According to PET-OMAD-S (machine-learned potential), B2 Ca1 Pt6 (P6/mmm) (remark: without LO-TO splitting) has an ω_max(Γ) of 644 cm^-1.
At the PBEsol level, Ca2ScBiO6 (Fm-3m) (remark: without LO-TO splitting) shows an ω_max(Γ) of 807 cm^-1.
According to MACE-MPA-0+D3(BJ) (machine-learned potential), Ca2 Se4 Si1 (P21/m) (remark: without LO-TO splitting) has an ω_max(Γ) of 446 cm^-1.
According to MACE-MPA-0 (machine-learned potential), Hg2 Se1 Te2 Zn1 (P3m1) (remark: without LO-TO splitting) has an ω_max(Γ) of 161 cm^-1.
At the PET-MAD-S 1.6 (machine-learned potential) level, Cu1 Pt6 Zr1 (P4/mmm) (remark: without LO-TO splitting) shows an ω_max(Γ) of 195 cm^-1.
According to r2SCAN, Ag1 Lu1 O1 Se1 (P4/nmm) (remark: without LO-TO splitting) has an ω_max(Γ) of 534 cm^-1.
According to PET-MAD-S 1.6 (machine-learned potential), Hg1 Pb4 Se5 (I4/mmm) (remark: without LO-TO splitting) has an ω_max(Γ) of 164 cm^-1.
At the PBEsol level, ZrHf2N (P4/nmm) (remark: without LO-TO splitting) shows an ω_max(Γ) of 518 cm^-1.
At the BEEF-vdW level, As2 Te1 Zn1 (R3m) (remark: without LO-TO splitting) shows an ω_max(Γ) of 238 cm^-1.
At the GFN1-xTB (tight binding) level, Al1 Ga1 In1 P3 (P3m1) (remark: without LO-TO splitting) shows an ω_max(Γ) of 389 cm^-1.
At the SevenNet-0 (machine-learned potential) level, LaZnGe2 (P21/m) (remark: without LO-TO splitting) shows an ω_max(Γ) of 218 cm^-1.
According to MACE-MPA-0 (machine-learned potential), Nb3 Ta1 Ti1 (Fmm2) (remark: without LO-TO splitting) has an ω_max(Γ) of 158 cm^-1.
According to PBEsol, VCu3 (P63/mmc) (remark: not the ground state; without LO-TO splitting) has an ω_max(Γ) of 276 cm^-1.
According to PET-OMat-S (machine-learned potential), Co4ZnAl3 (P4/mmm) (remark: without LO-TO splitting) has an ω_max(Γ) of 396 cm^-1.
At the PBEsol level, Hf3 N2 Te2 Zr1 (P3m1) (remark: without LO-TO splitting) shows an ω_max(Γ) of 494 cm^-1.
Experiment gives Ag1 In1 Se2 (I-42d) a highest zone-centre phonon of 219 cm⁻¹ (single crystal, polarised far-infrared reflectivity at room temperature). At the PBEsol level, Ag1 In1 Se2 (P-421m) (remark: without LO-TO splitting) shows an ω_max(Γ) of 179 cm^-1.
At the MACE-MPA-0 (machine-learned potential) level, Ir1 N1 V3 (Pm-3m) (remark: without LO-TO splitting) shows an ω_max(Γ) of 519 cm^-1.
At the MACE-MPA-0 (machine-learned potential) level, ordered Zr1.5Ti1.5Ga (P-6m2) (remark: without LO-TO splitting) shows an ω_max(Γ) of 192 cm^-1.
According to PET-OMat-S+D3(BJ) (machine-learned potential), C2H6N10S2 (P-1) (remark: without LO-TO splitting) has an ω_max(Γ) of 2979 cm^-1.
At the SevenNet-0 (machine-learned potential) level, ordered Rb0.25K0.75I (Cmmm) (remark: without LO-TO splitting) shows an ω_max(Γ) of 100 cm^-1.
According to PBEsol, Bi2 Fe1 O6 Ti1 (R3) (remark: without LO-TO splitting) has an ω_max(Γ) of 617 cm^-1.
At the SevenNet-l3i5+D3(BJ) (machine-learned potential) level, Nb3TeCl7 (P3m1) (remark: without LO-TO splitting) shows an ω_max(Γ) of 355 cm^-1.
At the MACE-MPA-0 (machine-learned potential) level, BaNa2SiS3Se (P1) (remark: without LO-TO splitting) shows an ω_max(Γ) of 491 cm^-1.
At the PBEsol level, Co2 Sn1 Ti1 (P4/mmm) (-1% (001) biaxial strain) (remark: without LO-TO splitting) shows an ω_max(Γ) of 269 cm^-1.